| compound | symmetry | case | theory | remark | result | lab value |
|---|---|---|---|---|---|---|
| HfTeSe | P3m1 | - | rev-vdW-DF2 | - | density of states within about 0.2 eV of the Fermi energy 0.202 states/eV per atom; mean Fermi velocity ⟨vF⟩ 3.861 10⁵ m/s | - |
| TiNI | - | isolated sheet, +4% uniaxial strain along a shortest lattice vector, other dimensions held | DFT-PBEsol | - | electron work function 5.69 eV | - |
| CaCuO2 | P4/mmm, tetragonal | - | DFT (r2SCAN) | - | Debye temperature (elastic) 572.4 K | - |
| AlB3N4 | Imm2 | at 4.5 GPa | r2SCAN+D3(BJ) | - | longest N–neighbour distance in the first coordination sphere 1.556 Å; dilatation ΔV/V -9.191 % | - |
| Ga2Al3Sb2As3 | Cm, monoclinic | - | DFT-PBEsol | doubtful: it includes the strain energy of another functional's geometry | enthalpy of formation -0.25 eV per atom | - |
| NaP2BiSe6 | P2_1, monoclinic | -1% biaxial strain in the (001) plane | DFT-PBE | - | lattice parameter along the a axis 6.978 Å; length of lattice vector b 7.527 Å; length of lattice vector c 10.13 Å; ρ 4.796 g/cm^3; mean nearest-neighbour distance 2.359 Å; shortest Bi–X distance (X in the first shell) 2.878 Å | - |
| Sr2ZrTiO6 | P4/mmm, tetragonal | - | DFT-PBE | - | GH 96.62 GPa; Young's modulus (Voigt–Reuss–Hill average) 240.8 GPa; elastic stiffness c11 309.9 GPa; elastic stiffness c12 82.25 GPa; elastic stiffness c13 81.23 GPa | - |
| WSTe | P-6m2 | - | rVV10 | - | mean atomic volume 22.4 Å³ per atom | - |
| ZnSiN2 | R-3m, rhombohedral | - | DFT-PBE | doubtful: it includes the strain energy of another functional's geometry | enthalpy of formation -0.26 eV per atom | - |
| Ag2ZnSnS4 | I-42m | +1.5% biaxial strain in the (110) plane | DFT-PBEsol | - | mean atomic volume 22.6 Å³ per atom | - |
| TiMoCo4 | F-43m, cubic | - | PET-OMat-S (machine-learned potential) | without LO-TO splitting | highest Γ-point phonon frequency 377 cm-1 | - |
| Fe2Co6NiSi3 | I4/mmm | +2% uniaxial strain along [100] | MACE-MPA-0 (machine-learned potential) | - | mean atomic volume 11.0 Å³ per atom | - |
| ZrO2 | P4_2/nmc, tetragonal | at 6 GPa | GW (G0W0 from LDA) | - | calculated Eg^dir 5.911 eV | ZrO2 (tetragonal, P42/nmc): smallest direct gap = 5.87 eV (film, nanostructure, 5 nm layers in Al2O3 nanolaminate, Al2O3 absorption subtracted, optical transmission and reflection) |
| Zr2CS MAX phase | - | +2.4% biaxial strain in the (11-20) plane | DFT (LDA) | - | calculated band gap 0.00 eV | unstrained Zr2CS (211 MAX phase, hexagonal, P63/mmc): band gap = 0 eV (metallic, no gap) |
| Mg14AgSb | P-6m2, hexagonal | +2% uniaxial strain along [0001] | SevenNet-l3i5 (machine-learned potential) | - | E_strained − E_unstrained 0.612 meV/atom; uniaxial normal stress (compression negative) 0.466 GPa | - |
| Lu2HfSiO7 | Cm | - | DFT-PBEsol | doubtful | harmonic average of the effective mass of holes over crystal directions 1.539 m_0 | - |